Simulation summary

formula  space group  method  cell volume per atom [Å3/atom]  experiment
Ba4IrO6  R-3c, #167  r²SCAN+rVV10  17  -
KCrO3F  P1  r²SCAN  16  -
Ca4Ni3O10  P21/c, #14  r²SCAN  11  -
Ni8Cu6Zn  P-3m1, #164  r²SCAN  11  -
AlVO4  R-3, #148  r²SCAN  12  -
sulvanite (Cu3VS4)  -  r²SCANh  20  volume 19.59 Å³/atom (diffraction)
Pb11In6SnTe12I6  P2, #3  r²SCAN+rVV10  36  -
KF  P63/mmc  r²SCAN+rVV10  18  KF (Fm-3m): volume 19.11 Å³/atom (diffraction)
La2Hf3Te2  I4/mmm, #139  r²SCAN  28  -
HgI2  Ibam, #72  HSE06+D3  38  HgI2 (P42/nmc): volume 39.46 Å³/atom (diffraction)
Y3InAs2Te2  R3m, #160  r²SCAN  29  -
Rh4GeAs3  Pm, #6  r²SCAN  15  -
PbHg2Sc3Hf3N5  P3m1  r²SCAN  15  -
LaNbO4  Pbcn, #60  r²SCAN+rVV10  14  LaNbO4 (C2/c): volume 13.85 Å³/atom (diffraction)
KTi3Mo10S26  Pm, #6  r²SCAN  24  -
MgZn4O5  I-4  r²SCAN  12  -
K2Ti(OH)6  R-3, #148  r²SCAN+rVV10  10  -
BaCuSi2O6  Pc, #7  HSE06  14  BaCuSi2O6 (I41/acd): volume 13.86 Å³/atom (diffraction)
Ba5MgSc2Mo2O15  R-3m, #166  HSE06  14  -
LiY2CuSe4  P2/m, #10  r²SCAN  23  -
KInO2  R-3m, #166  r²SCANh  14  -
RbCr3O5  C2/m  r²SCAN  12  -
PaCo5H2  Cmmm, #65  r²SCAN  11  -
β-BaAlF5  -  r²SCAN  14  volume 13.59 Å³/atom (diffraction)
Ba2CdIn  Fm-3m, #225  r²SCAN  38  -
CsBa3Ni8Ge2As6  P4/mmm, #123  r²SCAN  21  -
Mg2HfN3  C2/m  r²SCAN  11  -
LaScSe3  Pnma, #62  HSE06  26  -
Mg2RhCuSb2  I-42d  r²SCAN+rVV10  20  -
K2Pd3Se4  Fmmm, #69  r²SCAN  26  -
Gd3TiO6  Ia-3, #206  r²SCAN  14  -
Cu2NiIn  Pmmn, #59  r²SCAN  13  -